Calculated properties

According to vdW-DF3-opt2, pyrope garnet Mg3Al2Si3O12 has a modulus of elasticity in shear (isotropic) of 88.0 GPa, an isotropic modulus of elasticity E of 224 GPa, a ν_iso of 0.274, a C11 of 285 GPa, a C12 of 105 GPa and a C13 of 105 GPa. When Mg3Al2Si3O12 (Ia-3d) is measured, the shear modulus is 90 GPa (garnet), the Poisson's ratio is 0.28 (pyrope garnet), the C11 is 296.2 GPa (garnet, Brillouin scattering) and the C12 is 111.1 GPa (pyrope, garnet, single crystal, 298 K).
According to r2SCAN meta-GGA, hematite (iron sesquioxide) has a modulus of elasticity in shear (isotropic) of 88.9 GPa, an isotropic modulus of elasticity E of 234 GPa, a ν_iso of 0.315, a C11 of 352 GPa, a C12 of 164 GPa and a C33 of 313 GPa. When it is measured, the shear modulus is 91 GPa, the Young's modulus is 275 GPa (hematite), the Poisson's ratio is 0.318 (hematite, sample density 5.007 g/cm3, from sound velocities), the C11 is 355.9 GPa (single crystal, 298 K, ultrasonic) and the C33 is 299.2 GPa (single crystal, 298 K, ultrasonic).